{"formula": "CaCoGe", "sg": "P4/nmm", "case": "at 6 GPa", "xc": "rMS-RPBEl", "volume per atom [Å³/atom]": 18}
{"formula": "Pd4Au5", "sg": "C2/m", "xc": "EAM (force field)", "volume per atom [Å³/atom]": 16}
{"formula": "SbSeBr", "sg": "P63mc", "xc": "r2SCAN+D3(BJ)", "volume per atom [Å³/atom]": 30}
{"formula": "HgZn5S6", "sg": "#1", "xc": "DFT-PBEsol", "volume per atom [Å³/atom]": 18}
{"formula": "AlLaTeSe", "sg": "#6", "case": "under uniaxial strain of -2.25% in the [010] direction", "xc": "DFT-PBEsol", "volume per atom [Å³/atom]": 26}
{"formula": "Sn2Si4C3Ge3", "sg": "Pmm2", "xc": "MACE-MPA-0 (machine-learned potential)", "volume per atom [Å³/atom]": 18}
{"formula": "SnHgCu2Se2Te2", "sg": "#1", "xc": "DFT-PBEsol", "volume per atom [Å³/atom]": 27}
{"formula": "anti-La2O3-type magnesium nitride", "xc": "vdW-DF3-opt1", "volume per atom [Å³/atom]": 11}
{"formula": "BaAl2ZrO6", "sg": "R32", "xc": "SevenNet-l3i5+D3(BJ) (machine-learned potential)", "volume per atom [Å³/atom]": 11}
{"formula": "HfZr4SiN2", "sg": "#187", "xc": "DFT-PBEsol", "volume per atom [Å³/atom]": 16}
{"formula": "Pb2AgLiS3", "sg": "#8", "xc": "DFT-r2SCAN", "volume per atom [Å³/atom]": 24}
{"formula": "BiAgSb2Te4", "sg": "#69", "xc": "r2SCAN+D3(BJ)", "volume per atom [Å³/atom]": 30}
{"formula": "C10H5Cl2NO2", "sg": "#2", "case": "at a pressure of 3 GPa", "xc": "rVV10", "volume per atom [Å³/atom]": 10, "experimental value": "C10H5Cl2NO2 (P-1) at ambient pressure: volume 11.82 Å³/atom (173 K, diffraction)"}
{"formula": "CuPdSrAsSb", "sg": "#129", "xc": "optB88-vdW", "volume per atom [Å³/atom]": 22}
{"formula": "ordered AlP0.5As0.5", "sg": "#31", "xc": "DFT-PBEsol", "volume per atom [Å³/atom]": 22}
{"formula": "ZnCdSiO4", "sg": "#10", "xc": "DFT-PBEsol", "volume per atom [Å³/atom]": 10}
{"formula": "Pt5Mo3", "sg": "#123", "xc": "DFT-PBEsol", "volume per atom [Å³/atom]": 15}
{"formula": "Ti2Sr2O5", "sg": "#123", "xc": "LAK", "volume per atom [Å³/atom]": 13}
{"formula": "ZnCa4O5", "sg": "#79", "xc": "DFT-r2SCAN", "volume per atom [Å³/atom]": 13}
{"formula": "scandium monotelluride", "sg": "#194", "case": "-1% (0001) biaxial strain", "xc": "GAM", "volume per atom [Å³/atom]": 26, "experimental value": "unstrained ScTe (P63/mmc): volume 24.71 Å³/atom (293 K, diffraction)"}
{"formula": "RuNa2Br6", "sg": "#148", "xc": "optPBE-vdW", "volume per atom [Å³/atom]": 29}
{"formula": "Al3CrTi2Sc2", "sg": "#119", "xc": "DFT-r2SCAN", "volume per atom [Å³/atom]": 17}
{"formula": "Ni4Hf8As3P", "sg": "#8", "case": "-0.75% (001) biaxial strain", "xc": "DFT-r2SCAN", "volume per atom [Å³/atom]": 17}
{"formula": "InCd2AgS4", "sg": "#8", "xc": "N12", "volume per atom [Å³/atom]": 24}